Task: estimate the DFT-r2SCAN result for Co3PtN (space group Pm-3m, No. 221).
Answer: mean atomic volume 11 Å³ per atom

Q: What does r2SCAN+rVV10 give for Ca2SiSe4 (space group Ama2, No. 40)?
A: The mean atomic volume is 26 Å³ per atom.

Q: What does DFT-r2SCAN give for Pd2Zn2In (space group P4/mbm, No. 127)?
A: The mean atomic volume is 16 Å³ per atom.

Task: estimate the DFT-r2SCAN result for V3Mo2Cr2 (space group C2/m, No. 12).
Answer: mean atomic volume 14 Å³ per atom

Experiment gives AgSbO3 (Fd-3m) a volume of 13.44 Å³/atom (298 K, diffraction).
Task: estimate the DFT-r2SCAN result for ilmenite-type AgSbO3.
Answer: mean atomic volume 14 Å³ per atom

When K2TeO3 (P-3) is measured, the volume is 20.11 Å³/atom (diffraction).
Task: estimate the DFT-r2SCAN result for K2TeO3 (space group P-3, No. 147).
Answer: mean atomic volume 20 Å³ per atom

Q: What does r2SCAN+rVV10 give for TcClF3 (space group Cmmm)?
A: The mean atomic volume is 16 Å³ per atom.

Task: estimate the DFT-r2SCAN result for TiRh4Al3 (space group P4/mmm, No. 123).
Answer: mean atomic volume 14 Å³ per atom

Task: estimate the DFT-r2SCAN result for HoErAc2O6 (space group P21/c).
Answer: mean atomic volume 16 Å³ per atom

Task: estimate the DFT-r2SCAN result for Ce2Th3PuP6 (space group C2/m, No. 12).
Answer: mean atomic volume 25 Å³ per atom

Task: estimate the DFT-r2SCAN result for Sc2PdPt9 (space group P4/mmm, No. 123).
Answer: mean atomic volume 16 Å³ per atom

Task: estimate the r2SCAN+rVV10 result for Ba6RhTe2I3 (space group C2/m, No. 12).
Answer: mean atomic volume 42 Å³ per atom

In the lab, SrCaSi (Pnma) shows a volume of 30.63 Å³/atom (diffraction).
Task: estimate the DFT-r2SCAN result for SrCaSi (space group P-62m, No. 189).
Answer: mean atomic volume 30 Å³ per atom

Q: What does DFT-r2SCAN give for Sr2Pt2In3Sn (space group Cm, No. 8)?
A: The mean atomic volume is 25 Å³ per atom.

Q: What does r2SCAN+rVV10 give for Sr2HgBiAs (space group P21/m)?
A: The mean atomic volume is 33 Å³ per atom.

Task: estimate the r2SCAN+rVV10 result for In2Ga3As3S3 (space group Pmm2, No. 25).
Answer: mean atomic volume 24 Å³ per atom

Measurements on C5H11N3S (P21/c) find a volume of 9.18 Å³/atom (213 K, diffraction).
Task: estimate the r2SCAN+rVV10 result for C5H11N3S (space group P21/c, No. 14).
Answer: mean atomic volume 9 Å³ per atom

Q: What does DFT-r2SCAN give for Na3Mg2US6 (space group C2/m, No. 12)?
A: The mean atomic volume is 21 Å³ per atom.

Q: What does DFT-r2SCAN give for Sc2Mn12P7 (space group P-6, No. 174)?
A: The mean atomic volume is 13 Å³ per atom.

Task: estimate the DFT-r2SCAN result for Ni8Ir2Ge (space group C2/m).
Answer: mean atomic volume 11 Å³ per atom

Q: What does DFT-r2SCAN give for Ba12Ag6Al (space group Im-3)?
A: The mean atomic volume is 42 Å³ per atom.

Q: What does r2SCAN+rVV10 give for Ra(OH)Br·2H2O (space group P4/nmm)?
A: The mean atomic volume is 13 Å³ per atom.

Task: estimate the DFT-r2SCAN result for Sr4NpN5 (space group I4, No. 79).
Answer: mean atomic volume 17 Å³ per atom

Q: What does DFT-r2SCAN give for Ni6IrCu (space group P4/mmm)?
A: The mean atomic volume is 11 Å³ per atom.

Q: What does DFT-r2SCAN give for Ta5NbW4 (space group P4/mmm, No. 123)?
A: The mean atomic volume is 17 Å³ per atom.

Q: What does DFT-r2SCAN give for Ca2Ag2Zn3 (space group C2/m, No. 12)?
A: The mean atomic volume is 21 Å³ per atom.

In the lab, H2BOF3·H2O (P21/c) shows a volume of 8.92 Å³/atom (diffraction).
Q: What does r2SCAN+rVV10 give for H2BOF3·H2O (space group P21/c)?
A: The mean atomic volume is 8 Å³ per atom.

Q: What does DFT-r2SCAN give for Cu2ZnB2O6 (space group P21/c, No. 14)?
A: The mean atomic volume is 10 Å³ per atom.

Q: What does DFT-r2SCAN give for Sc6Rh2Au (space group Immm, No. 71)?
A: The mean atomic volume is 20 Å³ per atom.

Task: estimate the r2SCAN+U+rVV10 result for Rb2VCl4F2 (space group C2/m, No. 12).
Answer: mean atomic volume 24 Å³ per atom

Task: estimate the r2SCAN+rVV10 result for Pt2SnO6 (space group C2/m, No. 12).
Answer: mean atomic volume 12 Å³ per atom

Task: estimate the r2SCAN+rVV10 result for KCdRuCl6 (space group P312, No. 149).
Answer: mean atomic volume 27 Å³ per atom